cubic europium titanate by revPBE (remark: in its own antiferromagnetic order) => net magnetic moment μ 0.0 μ_B/atom; vs measured: EuTiO3 (perovskite, slightly tetragonal at low temperature, I4/mcm): saturation moment per atom 1.346 μB (powder, SQUID magnetometry)
BFeO4Pb (Pnma) by PBE0 => formation energy from the elements -1.9 eV atom⁻¹
potassium disilicate (K2Si2O5) (Cc) by HSE06+D3 => formation energy from the elements -2.7 eV atom⁻¹; vs measured: formation enthalpy -2508.7 kJ/mol (monoclinic, 298 K)
matlockite-type strontium fluorochloride by rev-vdW-DF2 => single-crystal elastic constant C33 76.2 GPa, single-crystal elastic constant C44 28.6 GPa, single-crystal elastic constant C66 31.5 GPa; vs measured: C33 76.8 GPa (ultrasonic and Brillouin scattering), C44 28.7 GPa (ultrasonic and Brillouin scattering), C66 31.5 GPa (ultrasonic and Brillouin scattering)
h-holmium manganite by LAK => V/N 13 Å³ per atom; vs measured: volume 12.43 Å³/atom (diffraction)
iron orthotitanate (Fe2TiO4) (Imma) by BEEF-vdW => V/N 11 Å³ per atom; vs measured: Fe2TiO4 (Fd-3m): volume 11.14 Å³/atom (diffraction)
B1 hafnium nitride by rVV10 => isotropic modulus of rigidity 144 GPa, polycrystalline Young's modulus E 364 GPa, Poisson coefficient ν in the isotropic approximation 0.269, single-crystal elastic constant C11 562 GPa, single-crystal elastic constant C12 114 GPa, single-crystal elastic constant C13 114 GPa; vs measured: shear modulus 202 GPa (cubic), Young's modulus 420 GPa (ceramic, 298 K, stoichiometric, porosity unknown), Poisson's ratio 0.28 (sound velocity), C11 679 GPa (rock salt), C12 119 GPa (rock salt)
orthorhombic perovskite strontium zirconate (Pnma), at the r2SCAN geometry by G0W0@PBE => computed minimum direct energy gap 5.75 eV
filled skutterudite CaFe4Sb12 by vdW-DF2 => V/N 26 Å³ per atom
C16 NiZr2 by optB88-vdW => bulk elastic modulus 123 GPa; vs measured: bulk modulus 119 GPa (CuAl2 type (C16), extrapolated to 0 K)
monazite lanthanum phosphate by rev-vdW-DF2 => bulk elastic modulus 113 GPa; vs measured: bulk modulus 125 GPa (single crystal, high-pressure single-crystal X-ray diffraction)
rock-salt KCl (Fm-3m) by revPBE => speed of sound for longitudinal waves 3.64 km/s, vT 2.12 km/s, Debye temperature TD 212 K; vs measured: longitudinal speed of sound 3.92 km/s (300 K, isotropic average from single-crystal constants), transverse speed of sound 2.17 km/s (from the shear modulus and density), Debye temperature 227 K (298 K, calorimetric, room temperature fit)
LuCoC2 (Amm2) by PBE+D3 => formation energy from the elements -0.4 eV atom⁻¹
iron aluminate spinel by MS2 => lattice parameter a 8.133 Å; vs measured: a = 8.15 Å (hercynite, spinel, 298 K, X-ray diffraction)
orthorhombic perovskite terbium orthoferrite by PBEsol => ε_inf 14.8; vs measured: electronic permittivity 4.79 (orthorhombic perovskite, single crystal, along b, 300 K, infrared reflectivity fit)
magnesium aluminate spinel (Fd-3m) by B3LYP => static εr 8; vs measured: static permittivity 8.2 (spinel, ceramic, at 1 MHz)